Task: estimate the EAM (force field) result for Au$_7$Cu (space group No. 69).
Answer: volume 16 Å^3/atom

Q: What does HSE give for fluorite-type SiO$_2$ (space group No. 225)?
A: The volume is 8 Å^3/atom.
As measured, SiO2 (P3221) has a volume of 12.55 Å³/atom (diffraction).